DFT results

When rhombohedral NdCuO2 (neodymium copper oxide) (R-3m) (compare: mixture) is calculated with DFT (LDA) (remark: 4f levels left out), the LDA equilibrium volume is 16.47 Å³/atom and the LDA formation energy is -2.429 eV/atom. Experimentally, it has a volume of 16.99 Å³/atom (diffraction).